Calculated properties

With DFT-PBEsol, we obtain for B2 NiSi (space group Pm-3m) (remark: doubtful: it includes the strain energy of another functional's geometry) an energy relative to the Pnma structure of 212.2 meV/atom.
With MACE-MPA-0 (machine-learned potential), we obtain for In2AlAs3 (space group Cc) a volume of 27.4 Å³/atom.
With EAM (force field), we obtain for face-centered cubic Au a volume of 17.0 Å³/atom. Experiment gives it a volume of 16.88 Å³/atom (293 K, diffraction).
With DFT-PBE, we obtain for Fe2Pt3 (space group I4/mmm) a volume of 14.3 Å³/atom.